Computed values

When CdMn2Te4 (#74) is calculated with r2SCAN, the average volume per atom is 29.6 A^3/atom. When TlRuF6 (R-3m) is calculated with r2SCAN, the average volume per atom is 16.1 A^3/atom. We ran r²SCAN+rVV10 on LiCuS (#129) and found that its average volume per atom is 17.1 A^3/atom. We ran r2SCAN on (H3O)GeF5 (P21) and found that its average volume per atom is 11.1 A^3/atom. We ran PBE on ZrO2 (P-62m) and found that its average volume per atom is 10.2 A^3/atom. When ZrO2 (P21/c) is measured, the volume is 11.73 Å³/atom (298 K, diffraction). We ran r²SCAN+rVV10 on KAlTe2 (C2/c) and found that its average volume per atom is 35.7 A^3/atom. When Ba2NiTiS4 (Fddd) is calculated with PBE, the average volume per atom is 24.6 A^3/atom. We ran PBE on TaMo2B2 (#127) and found that its average volume per atom is 11.8 A^3/atom. We ran HSE06 on KAgAu2Se2 (#13) and found that its average volume per atom is 30.9 A^3/atom. When Zr5Sn2Si (#140) is calculated with r2SCAN, the average volume per atom is 21.2 A^3/atom. We ran r2SCAN on ZrIr2Cu (#59) and found that its average volume per atom is 15.3 A^3/atom. When Sr2Ge2F (#12) is calculated with r2SCAN, the average volume per atom is 24.5 A^3/atom.